DFT results

According to r2SCAN+rVV10, tetragonal ZnNaCsGeP₄ (I-4) has a volume per atom of 26 Å3/atom. According to DFT-r2SCAN, orthorhombic distrontium germanide (Pnma) has a volume per atom of 34 Å3/atom. Experimentally, it has a volume of 33.67 Å³/atom (diffraction).